DFT results

According to r2SCAN, rutile NbO2 has a mean density of states in a window of roughly ±0.2 eV centred on E_F of 0.469 states/eV per atom.
According to HSE06, wurtzite AlAs (P6_3mc, hexagonal) has a calculated band gap of 2.41 eV. Measurements on AlAs (phase not stated) find a band gap of 2.23 eV (4 K, indirect).
According to evGW0@r²SCAN, Ag1 Ga2 Li1 S4 (I-42m, tetragonal) (ε_biax = +2.4% in the (001) plane, all other strains zero) has a calculated band gap of 2.80 eV.
At the r²SCAN+D3(BJ) level, Ag1 Ge1 In1 O4 (I-4, tetragonal) (remark: doubtful: it includes the strain energy of another functional's geometry) shows an enthalpy of formation of -1.37 eV per atom.
At the HSE03 level, Cu1 Ni1 Pt1 Zr1 (Pmmm, orthorhombic) shows a calculated band gap of 0.00 eV.
At the SCAN level, O2 Sn1 (Cc, monoclinic) shows a V/N of 21.9 A^3/atom. When O2 Sn1 (P42/mnm) is measured, the volume is 11.92 Å³/atom (diffraction).
At the PBEsol on HSE06 bands + spin-orbit coupling level, CsLiCdS2 (P3m1) shows an orientation-averaged electron mobility at room temperature of 117.1 cm2/V·s, an ab-plane electron mobility μ_e at room temperature of 130.2 cm2/V·s and an electron mobility (∥ c, 300 K) of 90.83 cm2/V·s.
According to HSE06, Cu1 Hf1 Ir1 (Cmcm, orthorhombic) (ε_biax = +1.6% in the (010) plane, all other strains zero) has a softest optical mode frequency at q = 0 (negative if unstable) of 80.52 cm-1.
According to OFR2, Al1 Ni2 W1 (P6_3/mmc, hexagonal) has an enthalpy of formation of -0.17 eV per atom.
According to vdW-DF3-opt2, Ir1 Ta1 (Pnma, orthorhombic) (remark: doubtful: it includes the strain energy of another functional's geometry) has a ΔE (vs. P4/mmm phase) of 40.04 meV/atom.
At the LDA level, Bi2 O1 Se2 (C2/m, monoclinic) shows an enthalpy of formation of -0.57 eV per atom.
According to MACE-MPA-0 (machine-learned potential), Cr2 Ni9 W1 (P-3m1, trigonal) has an enthalpy of formation of 0.00 eV per atom.